How well do first-principles methods describe C4H8BrNO2 (P212121)?

Volume
- expt.: 9.98 Å³/atom (90 K, diffraction)
- calculated, r2SCAN+rVV10: 9.7 Å³/atom